Computed values

* epsilon-FeSi: PBE calculated direct gap E<sub>g</sub>,dir 0.168 eV [measured: smallest direct gap 0.07 eV (cubic FeSi (B20), single crystal, 7 K, spectroscopic ellipsometry)]
* chalcopyrite BeSnP<sub>2</sub>: optB86b-vdW calculated direct gap E<sub>g</sub>,dir 1.067 eV
* MgZnCl<sub>4</sub> (P-4m2), +2% uniaxial strain along [110], other dimensions held: LDA calculated direct gap E<sub>g</sub>,dir 3.805 eV
* PbSnTe<sub>2</sub> (R-3m): PBEsol0 calculated direct gap E<sub>g</sub>,dir 1.235 eV
* In3GaSe3S (P3m1): GW (G0W0@PBEsol) calculated direct gap E<sub>g</sub>,dir 0.998 eV
* SnSi3O8 (C2): PBE+rVV10L+U calculated direct gap E<sub>g</sub>,dir 3.521 eV
* MgO (Fm-3m): GW (G0W0@PBE) calculated direct gap E<sub>g</sub>,dir 7.223 eV [measured: band gap 7.6 eV]
* TlNaF<sub>2</sub> (R-3m), on the lattice of KNaF2: PBE0@PBE calculated direct gap E<sub>g</sub>,dir 4.475 eV